Calculated properties

crystal  symmetry  case  lab value  method  theoretical smallest direct gap [eV]
ZrO2  Pca21  -1.6% uniaxial strain along [001]  unstrained ZrO2 (monoclinic, P21/c): smallest direct gap = 5.3 eV (electron energy loss spectroscopy)  BLYP  4.048